Ga2AlN3 [P3m1, No. 156], +1% uniaxial deformation along [0001] by HSE06 → computed band-gap energy 3.55 eV [measured: Ga2AlN3 (alloy, P63mc): band gap = 4.09 eV (film, photoluminescence peak)]